First-principles data

rhodium aluminide (RhAl) (P3m1, trigonal) | PBE (remark: doubtful: it includes the strain energy of another functional's geometry) | formation energy -0.37 eV per atom; vs experiment: RhAl (Pm-3m): formation enthalpy = -212.7 kJ/mol (powder, direct synthesis calorimetry)
ordered In0.5Ga0.5Se0.5Te0.5 (P-6m2, hexagonal) | PET-OMat-S+D3(BJ) (machine-learned potential) | formation energy -0.40 eV per atom
NiAgCu2 (P2, monoclinic) | r2SCAN (remark: doubtful: it includes the strain energy of another functional's geometry) | formation energy 0.17 eV per atom
Ga2Al2N3Sb (Pm) | LDA | formation energy -0.51 eV per atom
Cs2Te3 (Cmc21, orthorhombic) | MACE-MPA-0+D3(BJ) (machine-learned potential) (remark: doubtful: it relaxed to a cell whose proportions differ from the given one's by over 8%) | formation energy -0.75 eV per atom
NbSi2C3 (P3m1, trigonal) | vdW-DF2 (remark: doubtful: it includes the strain energy of another functional's geometry) | formation energy 0.50 eV per atom
Pb3S2Se (P-3m1, trigonal) | MACE-MPA-0 (machine-learned potential) | formation energy -0.55 eV per atom
ordered ScSbS1.5Te1.5 (Cm, monoclinic) | PET-OMat-S+D3(BJ) (machine-learned potential) | formation energy -0.92 eV per atom
AuAlTeSe (P4/nmm) | MACE-MPA-0 (machine-learned potential) | formation energy -0.19 eV per atom
Li2IrWO6 (R-3) | PBE | formation energy -1.71 eV per atom
AlPbO2 (P63/mmc, hexagonal) | LDA (remark: doubtful: it includes the strain energy of another functional's geometry) | formation energy -1.46 eV per atom
HgSnS2 (P-6m2) | r2SCAN+rVV10 (remark: doubtful: it includes the strain energy of another functional's geometry) | formation energy -0.14 eV per atom
Al2B2N3As (Pmm2, orthorhombic) | LDA (remark: doubtful: it includes the strain energy of another functional's geometry) | formation energy -0.42 eV per atom
Pb2BiTaO6 (Fm-3m, cubic) | PBE | formation energy -1.59 eV per atom
Pt2Bi3P (P21) | PBEsol | formation energy -0.25 eV per atom
cubic GeTe (Fm-3m) | r2SCAN | formation energy 0.00 eV per atom; vs experiment: GeTe (R3m): formation enthalpy = -32.64 kJ/mol, or -0.16912 eV/atom (298 K)